First-principles data

compound	symmetry	case	theory	remark	result	experimental value
CsUTiTe5	No. 51	-	BEEF-vdW	-	N(E) within ~0.4 eV of EF 0.714 states/eV per atom; degree of spin polarisation around EF 51.76 %; maximum atom-resolved spin moment 1.987 μ_B	-
Nb2Ge	I4/mcm	-	DFT (PBEsol)	-	lowest ω_opt(Γ) (< 0 if imaginary) 87.90 cm^-1	-
PdSnSe4	C2/m	started as C2/m	r2SCAN+rVV10	-	G_VRH 23.66 GPa; modulus of elasticity (Hill average) 60.28 GPa; Voigt-Reuss-Hill Poisson ratio ν_VRH 0.274	-
Ni5Ag2Sb	No. 139	-	DFT (r2SCAN)	-	N(E) within ~0.2 eV of EF 0.722 states/eV per atom; G_VRH 55.39 GPa; modulus of elasticity (Hill average) 149.4 GPa; elastic stiffness c11 228.9 GPa; elastic stiffness c12 111.0 GPa; elastic stiffness c13 151.0 GPa	-
MgHg2ZnTe4	No. 160	R3m atomic arrangement with 30% mixed pairs	hybrid DFT (HSE06)	-	relative energy vs. the R3m ordering with 40% heteroatomic pairs 0.108 meV atom⁻¹	-
Ga3Al2P4Bi	No. 160	-	PET-MAD-S 1.6 (machine-learned potential)	-	lowest ω_opt(Γ) (< 0 if imaginary) 37.78 cm^-1	-
SnSe	P63mc	-	rev-vdW-DF2	-	theoretical density 5.637 g/cm^3; average distance from each atom to its closest neighbor 2.761 angstrom; lattice parameter along the a axis 4.075 angstrom; c lattice constant 16.20 angstrom; mean Sn-site bond distance (CN = 3) 2.761 angstrom	SnSe (orthorhombic, Pnma): density 6.18 g/cm³
C6F8O4	No. 2	at 4.5 gigapascals	HSE06+D3(BJ)	-	mean atomic volume 10.1 Å³/atom	-
CdMg3S4	No. 25	-	HLE17	-	E_onset (α = 10 μm⁻¹) 4.433 eV; R(589 nm) 11.40 %; real part of the complex refractive index at 589 nm 2.020; extinction coefficient κ (λ = 589 nm) 0.000; real part of the complex refractive index at 193 nm 2.597; extinction coefficient κ (λ = 193 nm) 0.732	-
CO2 (carbon dioxide)	No. 62	at 2 gigapascals	rev-vdW-DF2	-	mh* (harmonic average over directions) 3.353 m0	-
monoclinic Nb6C5	No. 12	-	SG4	-	N(E) within ~0.4 eV of EF 0.345 states/eV per atom	-
ScHfAu4Si2	No. 38	biaxially strained by -2.4% in the (001) plane	SevenNet-l3i5 (machine-learned potential)	-	energy difference ΔE with respect to the unstrained lattice 9.730 meV atom⁻¹; ⟨σ∥⟩ (tension positive) -3.664 GPa	-
FeBiTe	No. 14	-	DFT (r2SCAN)	-	ΔHf 0.15 eV per atom	-
body-centered cubic argon	-	-	HSE06+D3	doubtful: two programs disagree under rVV10	mean atomic volume 42.8 Å³/atom	-
Mg2Zn3SeSTe3	No. 20	-	PET-OMAD-S+D3(BJ) (machine-learned potential)	-	lowest ω_opt(Γ) (< 0 if imaginary) 27.37 cm^-1	-
Ga3AlSe3S	No. 156	biaxially strained by -1.5% in the (0001) plane	rev-vdW-DF2	-	energy difference ΔE with respect to the unstrained lattice 4.372 meV atom⁻¹; ⟨σ∥⟩ (tension positive) -1.818 GPa	-
CaIn2SiO6	No. 9	-	DFT (r2SCAN)	doubtful	mh* (harmonic average over directions) 2.459 m0	-
CsSnF3 (cesium tin fluoride)	No. 161	-	DFT-LDA	doubtful: it includes the strain energy of another functional's geometry	ΔHf -2.65 eV per atom	-
α-molybdenum ditelluride	-	biaxially strained by +0.75% in the (11-20) plane	DFT-LDA	-	mean atomic volume 24.4 Å³/atom	unstrained MoTe2 (P63/mmc): volume 24.96 Å³/atom (diffraction)
NaGeBiTe3	No. 156	ε_[0001] = +1%, uniaxial	hybrid DFT (HSE06)	-	theoretical E_gap 1.40 eV	-
ZrV2S	No. 63	-	DFT (PBEsol)	-	mean atomic volume 14.3 Å³/atom	-
Nb2CoAl3	No. 166	-	hybrid DFT (HSE06)	-	N(E) within ~0.2 eV of EF 0.512 states/eV per atom	-
Ca2Pt2GaSn3	No. 8	-	DFT (r2SCAN)	-	distance from calcium to the closest atom in its first coordination shell 2.966 angstrom; longest Ca bond length in the first coordination shell 3.847 angstrom	-
YPt4Ag	No. 216	-	hybrid DFT (HSE06)	-	mean atomic volume 17.7 Å³/atom	-